Compound  Symmetry  System  Method  Remark  Result  observed
polar orthorhombic (Pca21) HfO2 with Sb on 18.8% of the cation sites and compensating vacancies on 4.69% of the O sites  -  zero stress, one Hf26Sb6O61 special quasirandom structure (SQS)  r2SCAN+rVV10  not checked against measurements  a 5.312 Å; b-axis lattice parameter 5.064 Å; unit-cell edge c 5.104 Å  -
zinc blende phase of Al0.67Sc0.33N with 4.17% of the cations and 4.17% of the N atoms removed to form compensating vacancies  -  zero stress, one Al30Sc16N46 special quasirandom structure (SQS)  DFT (r2SCAN)  -  a 4.536 Å  -
rock-salt phase of GaN containing 2.08 at.% Be (cation basis) and 2.08 at.% O (anion basis)  -  zero stress, one Ga47BeN47O special quasirandom structure (SQS)  r2SCAN+rVV10  not checked against measurements  a 4.207 Å  -
perovskite-type SrTiO3 in which zirconium replaces 1 of the titanium atoms in 4 formula units  -  stress-free, space group P1, pseudocubic axes a ≤ b ≤ c  DFT (PBEsol)  not checked against measurements  lattice constant a 3.925 Å; unit cell parameter b 3.931 Å; cell parameter along the c axis 3.986 Å; formula unit volume Vfu 61.50 Å³; average bond angle at anions shared by neighboring octahedra 165.9 °; maximum lattice angle deviation from 90° 0.1 °  -
InTaS2  P63/mmc  -  DFT (r2SCAN)  without dispersion, so weakly bound layers or chains may lie too far apart  lattice constant a 3.332 Å; unit-cell edge length c 17.121 Å  -
RP-phase Sr3Ti2O7  -  I4/mmm phase under 0% (001) epitaxial strain, Ruddlesden-Popper aristotype axes chosen so that a ≤ b  r2SCAN+rVV10  not checked against measurements  lattice constant a 3.891 Å; unit cell parameter b 3.891 Å; cell parameter along the c axis 20.293 Å; formula unit volume Vfu 153.58 Å³; average bond angle at anions shared by neighboring octahedra 178.6 °  -
polar orthorhombic (Pca21) ZrO2 with Lu on 6.25% of the cation sites and compensating vacancies on 1.56% of the O sites  -  (111) film, equibiaxial strain 0%, one SQS realization, cell contents Zr30Lu2O63  DFT (PBEsol)  not checked against measurements  a 5.256 Å; b-axis lattice parameter 5.060 Å; unit-cell edge c 5.101 Å  -
wurtzite GaN alloyed with In at 33.3% of the cation sites  -  zero stress, one Ga32In16N48 special quasirandom structure (SQS)  r2SCAN+rVV10  not checked against measurements  a 3.295 Å; unit-cell edge c 5.349 Å  -
wurtzite AlN alloyed with Y at 8.33% of the cation sites  -  (0001) film, equibiaxial strain +2%, one SQS realization, cell contents Al44Y4N48  DFT (PBEsol)  not checked against measurements  a 3.238 Å; unit-cell edge c 4.945 Å  -
wurtzite AlN alloyed with B at 2.08% of the cation sites  -  zero stress, one Al47BN48 special quasirandom structure (SQS)  DFT-LDA  not checked against measurements  a 3.078 Å; unit-cell edge c 4.927 Å  -
polar orthorhombic (Pca21) ZrO2 with Sr on 3.12% of the cation sites and compensating vacancies on 1.56% of the O sites  -  (001) film at +1% biaxial strain, one quasi-random Zr31SrO63 cell  DFT-LDA  not checked against measurements  a 5.275 Å; b-axis lattice parameter 5.071 Å; unit-cell edge c 5.019 Å  -
wurtzite AlN alloyed with Gd at 4.17% of the cation sites  -  zero stress, one Al46Gd2N48 special quasirandom structure (SQS)  DFT (PBEsol)  not checked against measurements  a 3.143 Å; unit-cell edge c 5.018 Å  -
wurtzite Al0.75Sc0.25N alloyed with La at 16.7% of the cation sites  -  zero stress, one Al28Sc12La8N48 special quasirandom structure (SQS)  r2SCAN+rVV10  not checked against measurements  a 3.364 Å; unit-cell edge c 5.207 Å  -
LiRhGa2  Fm-3m  -  DFT (PBEsol)  -  lattice constant a 5.988 Å  a = 6 Å (single crystal, 295 K, single-crystal X-ray diffraction)
TiO2 (anatase, 8 f.u. cell, 3 Ge in place of Ti)  -  single SQS, zero stress, space group P2, ideal anatase axes with a ≤ b  DFT-LDA  not checked against measurements  lattice constant a 3.710 Å; unit cell parameter b 3.710 Å; cell parameter along the c axis 9.412 Å; formula unit volume Vfu 32.39 Å³; maximum lattice angle deviation from 90° 0.2 °  -
polar orthorhombic (Pca21) HfO2 with Ba on 3.12% of the cation sites and compensating vacancies on 1.56% of the O sites  -  (001) film, equibiaxial strain +2%, one SQS realization, cell contents Hf31BaO63  DFT-LDA  not checked against measurements  a 5.306 Å; b-axis lattice parameter 5.078 Å; unit-cell edge c 4.960 Å  -